Simulation summary

Measurements on HfRh3 (Cu3Au type, Pm-3m) at ambient pressure find a band gap of 0 eV (a metal, no gap). At the PBE level, Cu3Au-type HfRh3 (at 10 GPa) shows a calculated band gap of 0.00 eV. At the HSE06@PBE level, In2SeS [R3m] (+1.5% biaxial strain in the (0001) plane) shows a calculated band gap of 0.75 eV. When MoSSe (P3m1) is measured, the optical gap is 1.68 eV (film, 1 layer, photoluminescence). At the HSE06@PBE level, MoSSe [#186] shows a calculated band gap of 1.11 eV. At the PBEsol level, LaGdO3 [P3m1] shows a calculated band gap of 3.30 eV. When BeSe (F-43m) is measured, the band gap is 4.0 eV. According to HSE06@PBE, wurtzite beryllium selenide [#186] has a calculated band gap of 4.06 eV. At the PBE level, TaReS2Te2 [#44] (-1.5% equibiaxial strain in (010)) shows a calculated band gap of 0.00 eV. At the PBE0@PBE level, scheelite hafnium germanate (at 5 GPa) shows a calculated band gap of 7.15 eV. At the GW (G0W0 from PBEsol) level, ordered Cd0.5Zn0.5S [#156] (remark: doubtful: differences from other cells or methods may come from unequal k-meshes, smearings or other settings) shows a calculated band gap of 2.38 eV.